YNiGa5 (P4/mmm) | r2SCAN meta-GGA | bulk modulus 89 GPa
ScAl7Ta16O48 (Fmmm) | r2SCAN meta-GGA | bulk modulus 253 GPa
Pt2GeBi3 (Pm) | r2SCAN meta-GGA | bulk modulus 95 GPa
orthoferrite SmFeO3 (Pnma) | r²SCAN+U | bulk modulus 190 GPa [experiment: bulk modulus = 183 GPa (orthorhombic perovskite, powder, synchrotron XRD in diamond anvil cell)]
Sc3MgIr4 (Im-3m) | r2SCAN meta-GGA | bulk modulus 174 GPa
Mn7Sb10O18Cl8 (P-1) | r²SCAN+U+rVV10 | bulk modulus 31 GPa
Pr2Ir3Al (R-3m) | r2SCAN meta-GGA | bulk modulus 158 GPa
Ba4Cu2Sc2O9 (Fmmm) | r2SCAN meta-GGA | bulk modulus 103 GPa
Na3BiNi2O6 (C2/m) | r2SCAN meta-GGA | bulk modulus 112 GPa
Ba3MoN3 (R-3) | r2SCAN meta-GGA | bulk modulus 53 GPa
Fe2NiGa (F-43m) | r2SCAN meta-GGA | bulk modulus 178 GPa
RhSn11O24 (Pmmm) | r2SCAN meta-GGA | bulk modulus 211 GPa
ordered Hf0.5Ti0.5O2 (Cmmm) | r2SCAN meta-GGA | bulk modulus 232 GPa [experiment: Hf0.5Ti0.5O2 (columbite-type (alpha-PbO2), disordered cations, Pbcn): bulk modulus = 147 GPa (ceramic, 300 K, high-pressure x-ray diffraction)]
Zn7Ru(O2)8 (R-3) | r2SCAN meta-GGA | bulk modulus 174 GPa
Ca2Zr3O8 (C2/m) | r2SCAN meta-GGA | bulk modulus 122 GPa
HoZrN2 (R-3m) | r2SCAN meta-GGA | bulk modulus 223 GPa
La2OSe2 (P21/c) | r2SCAN meta-GGA | bulk modulus 73 GPa
Sc3Ga5O12 (Ia-3d) | r2SCAN meta-GGA | bulk modulus 181 GPa
In11CrMo12O48 (Cmmm) | r²SCAN+U | bulk modulus 210 GPa
TaReSi (Ima2) | r2SCAN meta-GGA | bulk modulus 273 GPa
CuInTeS (Cc) | r²SCAN+rVV10 | bulk modulus 63 GPa
Mn5Co (Cmmm) | r2SCAN meta-GGA | bulk modulus 94 GPa
Ni5B3 (I4/mcm) | r2SCAN meta-GGA | bulk modulus 271 GPa
Pr2MoC2 (P42/mnm) | r2SCAN meta-GGA | bulk modulus 125 GPa
Tb2Ni2Zn (Immm) | r2SCAN meta-GGA | bulk modulus 95 GPa
VAu4 (I4/m) | r2SCAN meta-GGA | bulk modulus 147 GPa
Zr3Ge (I-4) | r2SCAN meta-GGA | bulk modulus 114 GPa
LiZr4Te8 (C2/m) | r2SCAN meta-GGA | bulk modulus 25 GPa
TiNb2Mo (Immm) | r2SCAN meta-GGA | bulk modulus 173 GPa
Y4MgGa12 (Im-3m) | r2SCAN meta-GGA | bulk modulus 75 GPa
BaCdAs2O7 (P-1) | r²SCAN+rVV10 | bulk modulus 69 GPa
VCo (Pm-3m) | r2SCAN meta-GGA | bulk modulus 210 GPa